Computed values

BaCaGa (P4/nmm, No. 129) by r2SCAN meta-GGA => density of states within about 0.2 eV of the Fermi level 1.695 states/eV per atom
2H-NbS2 (P63/mmc) by rVV10 => lattice constant a 3.376 Å, lattice constant c 11.99 Å [experimental value: a = 3.31, c = 11.89 Å (2H, diffraction)]
BaZnBiSb (I4/mmm, No. 139) by GGA-PBEsol => volume 29.8 Å³/atom
B20 PtAl, point defect Ni_{Pt}, site fraction 1/32 by r²SCAN+SOC (remark: doubtful) => density of states within about 0.4 eV of the Fermi level 0.191 states/eV per atom
Ti₆CoSe₂ (P6̄2m, No. 189) by vdW-DF3-opt2 => volume 15.3 Å³/atom
body-centered cubic gold, point defect Sn_{Au}, site fraction 1/54 by HISS => density of states within about 0.4 eV of the Fermi level 0.255 states/eV per atom
strontium hexafluorogermanate (Fm3̄m, No. 225) by GGA-PBEsol (remark: doubtful) => hole mass (harmonic mean over directions) 6.300 m_e
La₂Nb₂O₅S₂ (I4/mmm, No. 139) by SevenNet-0 (machine-learned potential) => shear modulus (Hill average) 37.59 GPa, Young's modulus (Hill average) 101.6 GPa, elastic constant C11 226.3 GPa, elastic constant C12 55.22 GPa, elastic constant C13 79.11 GPa, elastic constant C33 157.9 GPa
Rb₂ThPbS₄ (P2/m, No. 10), point defect Br_{S} (next to 1 Pb, 3 Rb and 2 Th), x_Br = 6.25% by r2SCAN meta-GGA (remark: doubtful: the moment doesn't fit the electron count, so bands are partly filled on this k-mesh) => net spin moment of the cell 0.833 μB, largest spin moment on one atom 0.080 μB
Ti3Ru2Pt (P4/mmm), (101) surface, 8.8 Å film by GGA-PBEsol => surface energy 2.61 J/m2
V₂TiO₅ (Cmcm, No. 63) by HSE06 hybrid DFT => volume 11.3 Å³/atom
NiIn₂Te₄ (I4̄, No. 82) by PBEsol+DMFT => largest lasting moment of a d shell in the paramagnet 0.485 μB, largest instantaneous moment of a d shell 1.049 μB